Calculated properties

* CO₂ in P6₂22: SevenNet-l3i5 (machine-learned potential) volume 8 Å³/atom; vs experiment: CO2 (Pa-3): volume = 14.82 Å³/atom (150 K, diffraction)
* Co₆Ge₆Hf in P6/mmm, -0.8% [11̄00] uniaxial strain: DFT-PBE volume 13 Å³/atom